Compound, Space group, System, experiment, Functional, Remark, Result
HIO3, "P212121, no. 19", -, -, DFT-HSE06, -, calculated minimum direct band gap 4.53 eV
Hf3Fe2Si3, "Cmcm, no. 63", "double counting: fixed, bands: r2scan, kelvin: 600", -, "r2SCAN+DMFT at 600 K with a fixed double counting, paramagnetic", -, DMFT-calculated electronic gap of the paramagnet 0.0 eV; ratio of the DMFT effective mass to the band mass 1.19; Sommerfeld coefficient γ per formula unit from DMFT 15.7 mJ/(mol K²); largest dynamically screened local magnetic moment along a single axis in the paramagnetic phase (DMFT) 0.21 μ_B; largest DMFT instantaneous on-site magnetic moment (z component) 1.68 μ_B
Li4Ni3V3Sb2O16, "Cm, no. 8", -, -, r2SCAN+U, the magnetic order is undecided, magnetization M 0.0 Bohr magnetons per atom
Ba3Al3N5, "P-1, no. 2", -, -, derived from G0W0 from HSE06, -, Eg(G0W0) − Eg(HSE06) 0.57 eV
Rb2WS4, "Pnma, no. 62", -, -, r2SCAN+rVV10, -, ρ 3.85 g/cm³; formation energy ΔEcp relative to the most competing phases -117 meV/atom; cohesive energy of the solid 4.36 eV atom⁻¹
Ti2VPt5, "P4/mmm, no. 123", "u: 4.9, double counting: fixed, bands: r2scan, kelvin: 600", -, r2SCAN+DMFT at 600 K with U = 4.9 eV and a fixed double counting, -, magnetic-ion contribution to the states at the poorer edge of the DMFT gap (0 if there is no gap or a wide band sets it) 0.00 %
Cs2NaAlF6, "Fm-3m, no. 225", -, -, DFT-r2SCAN, -, magnetization M 0.0 Bohr magnetons per atom
FeCo3B4, "Pm, no. 6", -, -, DFT-r2SCAN, -, ρ 7.46 g/cm³; formation energy ΔEcp relative to the most competing phases 26 meV/atom; cohesive energy of the solid 5.68 eV atom⁻¹; DOS at EF 0.28 per eV per atom
chalcopyrite CdSnP2 (114), "I-42d, no. 122", -, -, r2SCAN+rVV10, -, surface energy per unit area 0.9 J/m2
Zr5Bi, "P21/m, no. 11", spin polarisation off, -, DFT-r2SCAN, -, ρ 7.89 g/cm³; cohesive energy of the solid 5.28 eV atom⁻¹; DOS at EF 0.744 per eV per atom
MgB4, "Pnma, no. 62", -, -, DFT-PBEsol, -, magnetization M 0.0 Bohr magnetons per atom
Ru2O5 (310), "C2/c, no. 15", -, -, DFT-r2SCAN, -, surface energy per unit area 1.2 J/m2
ordered Cd0.875Zn0.125Te (110), "F-43m, no. 216", -, -, r2SCAN+rVV10, -, surface energy per unit area 0.4 J/m2
BaZnO2, "P3121, no. 152", -, -, DFT-r2SCAN, -, bulk modulus B 93 GPa
ScFeCo2, "R-3m, no. 166", -, -, DFT-r2SCAN, -, ρ 6.68 g/cm³; formation energy ΔEcp relative to the most competing phases 41 meV/atom; cohesive energy of the solid 4.76 eV atom⁻¹; DOS at EF 0.66 per eV per atom
Ba10Cu5O17, "P-1, no. 2", -, -, "r2SCAN+DMFT at 600 K, paramagnetic", -, ratio of the DMFT effective mass to the band mass 1.32; Sommerfeld coefficient γ per formula unit from DMFT 59.3 mJ/(mol K²); DMFT instantaneous local magnetic moment 0.864 μ_B; local magnetic moment at long times in dynamical mean-field theory 0.28 μ_B; DMFT-calculated electronic gap of the paramagnet 0.0 eV
BaMn2O4, Pbcm, -, -, r2SCAN+U, -, ρ 5.55 g/cm³; formation energy ΔEcp relative to the most competing phases 63 meV/atom
ScMg2Al, F-43m, -, -, DFT-r2SCAN, -, formation energy -0.1 eV atom⁻¹
wadsleyite (Mg2SiO4), "Imma, no. 74", -, "Mg2SiO4 (forsterite, Pnma): band gap 8.8 eV", DFT-r2SCAN, -, calculated bandgap 5.6 eV
R-Nb2O5, C2/m, -, -, G0W0 with the Bethe-Salpeter equation (from r2SCAN), -, lowest G₀W₀-BSE excitation energy at Q = 0 3.85 eV; calculated electron–hole binding energy counted in the optical gap E_opt 1.02 eV
NaLi2Sb, Fm-3m, -, -, r2SCAN+rVV10, -, formation energy -0.7 eV atom⁻¹
B3 BeTe, -, -, "cohesive energy 661 kJ/mol, or 3.43 eV per atom (heats of formation)", the RPA on formation and cohesion (on r2SCAN's orbitals), -, atomisation energy per atom within the random phase approximation (RPA) 3.27 eV atom⁻¹; RPA-calculated E_form -0.57 eV atom⁻¹
L12 Fe3Ni (100), "Pm-3m, no. 221", -, -, DFT-r2SCAN, -, surface energy per unit area 2.4 J/m2
Rb2Ge2Se5, "C2/c, no. 15", -, -, r2SCAN+rVV10, -, average volume per atom 32 A^3/atom
MnNiRhSn, "F-43m, no. 216", -, "MnNiRhSn (L2_1 Heusler, Fm-3m): saturation moment per atom 1.01 μB", DFT-r2SCAN, -, magnetization M 1.2 Bohr magnetons per atom
Bi2TiO5, Cmc21, (100) surface, -, r2SCAN+rVV10, -, surface energy per unit area 0.9 J/m2
Ni2SiO4, "Fd-3m, no. 227", -, "Ni2SiO4 (Pnma): ordered moment 2.03 μB (for Ni, 2 K, neutron powder diffraction)", DFT-r2SCAN, -, maximum local magnetic moment 1.65 μ_B; net magnetization 0.00 T; E(lowest non-FM order) − E(FM) -4 meV per magnetic atom
Sr4Bi3, I-43d, -, -, DFT-r2SCAN, -, elastic shear modulus 16 GPa; E 40 GPa
Rb2Ba2O3 (001), "C2/m, no. 12", -, -, DFT-r2SCAN, -, ionization energy 1.7 eV
CaSnSe2 (10-14), "R-3m, no. 166", -, -, r2SCAN+rVV10, -, surface energy per unit area 0.4 J/m2
chalcopyrite ZnSiP2, "I-42d, no. 122", -, "formation enthalpy -123.9 kJ/mol, or -0.321 eV/atom", DFT-r2SCAN, -, formation energy -0.4 eV atom⁻¹
TiW7 (001), "P4/mmm, no. 123", -, -, DFT-r2SCAN, -, surface energy per unit area 4.0 J/m2